Simulation summary

Crystal  Space group  System  Functional  Remark  Result  lab value
Ba2SrCaSb2O  Immm  n-type carriers  r²SCAN + spin-orbit coupling  The undoped crystal's own electrons and holes change the coefficient by 10 μV/K or more up to 10¹⁸ per cm³ at 900 K, and the second set's often at heavier doping and lower temperature too. Those values hang on the gap, and on giving electrons and holes the same relaxation time. r2SCAN usually makes a gap too narrow. HSE06 gives these bands a gap of 0.76 eV  Seebeck coefficient at 300 K (doping 1e+18 per cm³) -324 μV/K; Seebeck coefficient at 300 K (doping 1e+19 per cm³) -146 μV/K; Seebeck coefficient at 300 K (doping 1e+20 per cm³) -43 μV/K  -
pyrargyrite (Ag3SbS3)  -  -  DFT (r2SCAN)  -  volume 22.8 Å³/atom  volume 21.91 Å³/atom (diffraction)
Ta3B4  Immm  -  DFT (r2SCAN)  -  volume 10.3 Å³/atom  volume 10.30 Å³/atom (diffraction)
TaO(AsO4)  P4/n  at a temperature of 300 K  DFT (r2SCAN)  -  lattice thermal conductivity 10 W/(m K); isotopically pure lattice thermal conductivity 10 W/(m K); lattice thermal conductivity in 100 nm grains 6.7 W/(m K); lattice thermal diffusivity 4.3 mm²/s; isochoric heat capacity 2.40 MJ/(m³ K); heat capacity weighted anharmonic linewidth percent of frequency 1.4  -